Simulation summary

| crystal | space group | case | measured | functional | remark | result |
|---|---|---|---|---|---|---|
| monoclinic ordered VTa₀.₅Nb₀.₅S₄ | C2/m | - | - | optB88-vdW | - | formation enthalpy -1.21 eV per atom |
| c-ZrO₂ | - | - | volume 10.99 Å³/atom (diffraction) | LDA | - | atomic volume 10.6 Å3/atom |
| fluorite-type NiSi₂ | - | - | - | SevenNet-l3i5 (machine-learned potential) | - | arithmetic mean of the Voigt and Reuss shear moduli 17.16 GPa; E_VRH 49.65 GPa; second-order elastic constant C11 169.8 GPa; second-order elastic constant C12 147.6 GPa; second-order elastic constant C44 22.98 GPa |
| orthorhombic Ir-Pt compound IrPt₇ | Cmmm | under biaxial strain of -1.5% in the (001) plane | - | PBEsol | - | atomic volume 14.7 Å3/atom |
| monoclinic niobium titanium oxide NbTi₃O₈ | P2/m | - | - | PBE | doubtful | density of states N(E) averaged over approximately EF ± 0.4 eV 0.345 states/eV per atom |
| trigonal B₂NP | P3m1 | - | - | PBE | without LO-TO splitting | ω_max(Γ) 953 1/cm |
| Ge2SnTiO6 | P4/mmm | - | - | AM05+U | - | effective mass of electrons 0.29 m₀ |
| Ge9Si | I-4m2 | -1.2% biaxial strain in the (001) plane | - | r²SCAN | - | lattice strain Δd/d0 of the (001) planes 0.807 % |
| HfZrSeS3O2 | - | sheet, -2% biaxial strain in its plane | - | LDA | doubtful | valence band maximum below the vacuum level 4.99 eV |
| orthorhombic sodium cobalt aluminum fluoride Na₂CoAlF₇ | Imma | - | - | r²SCAN | - | total magnetic moment per atom 0.00 Bohr magnetons per atom |
| CdCl2-type NiI₂ | - | - | band gap 1.58 eV (7 K, photocurrent spectroscopy) | rev-vdW-DF2 | not the ground state | calculated E_gap 0.00 eV |
| cubic BaTiO₃ | Pm3̄m | - | band gap 3.41 eV (thermal gap from high-temperature equilibrium conductivity (above 600 C), conductivity minimum vs PO2) | GW (G0W0@PBE) | - | calculated direct band gap 3.191 eV |
| cubic ordered Sn₀.₅Si₀.₅O₂ | F4̄3m | - | - | LDA | - | atomic volume 21.9 Å3/atom |
| YInN2 | P4/mmm | - | - | PBE+D2 | - | atomic volume 13.8 Å3/atom |
| rhombohedral aluminum cadmium indium oxide AlCdInO₄ | R3m | at a pressure of 7.5 GPa | - | WC | - | calculated E_gap 1.11 eV |
| antiperovskite Cr₃GaN | - | - | a = 3.876 Å (perovskite) | PBEsol | - | unit cell dimension a 3.779 Å; D_calc 7.379 g/cm³; average distance from each atom to its closest neighbor 2.046 Å |